{"formula": "Au2BrI", "sg": "Amm2", "case": "+2% biaxial strain in the (010) plane", "xc": "PBE+D3", "density of states at the Fermi level [states/eV per atom]": 0.092}
{"formula": "InMn3Ti3Sb", "sg": "Amm2", "case": "+2.4% biaxial strain in the (001) plane", "xc": "optB88-vdW", "remark": "doubtful", "magnetic moment [μB/atom]": 0.56}
{"formula": "AlGaAs2", "sg": "P3m1", "case": "at 1.5 GPa", "xc": "PBE", "calculated smallest direct gap [eV]": 0.905}
{"formula": "CuGe3Te4", "sg": "Cmmm", "case": "+1.6% uniaxial strain along [001]", "xc": "CHGNet 0.3.0 (machine-learned potential)", "energy relative to the unstrained cell [meV/atom]": 0.412, "uniaxial stress, positive in tension [GPa]": 0.326}
{"formula": "Sc4YN5", "sg": "Immm", "case": "-0.8% biaxial strain in the (001) plane", "xc": "PET-OMAD-S+D3(BJ) (machine-learned potential)", "energy relative to the unstrained cell [meV/atom]": 2.112, "mean in-plane stress, positive in tension [GPa]": -3.768}
{"formula": "Zn6S5Se", "sg": "P3m1", "xc": "PBEsol", "lowest optical phonon at the zone centre (negative if imaginary) [cm⁻¹]": 37.59, "mean electronic relative permittivity": 6.256, "long-wavelength refractive index (mean over directions)": 2.501}
{"formula": "Hf2SnSiO8", "sg": "Cmm2", "case": "-0.75% biaxial strain in the (010) plane", "xc": "mBJ", "hole mass (harmonic mean over directions) [m_e]": 2.485}
{"formula": "Ga2AlP3", "sg": "Cmc21", "case": "+2.4% biaxial strain in the (100) plane", "xc": "HSE06@PBE", "calculated smallest direct gap [eV]": 2.348}
{"formula": "GaIn3SbAs3", "sg": "Pmm2", "xc": "r2SCAN", "volume [Å³/atom]": 28.6}
{"formula": "Sc3BBi", "sg": "Pm-3m", "xc": "MACE-MPA-0 (machine-learned potential)", "shear modulus (Hill average) [GPa]": 50.08, "Young's modulus (Hill average) [GPa]": 119.6, "elastic constant C11 [GPa]": 135.6, "elastic constant C12 [GPa]": 29.99, "elastic constant C44 [GPa]": 48.34, "Poisson's ratio (Hill average)": 0.194}
{"formula": "Sr3PbF8", "sg": "C2/m", "xc": "PET-MAD-S 1.6 (machine-learned potential)", "lowest optical phonon at the zone centre (negative if imaginary) [cm⁻¹]": 63.26}
{"formula": "SnCdTl2Te4", "sg": "I-42m", "case": "+1.5% uniaxial strain along [110]", "xc": "PBE", "volume [Å³/atom]": 34.8, "experimental value": "unstrained SnCdTl2Te4 (I-42m): volume = 32.02 Å³/atom (175 K, diffraction)"}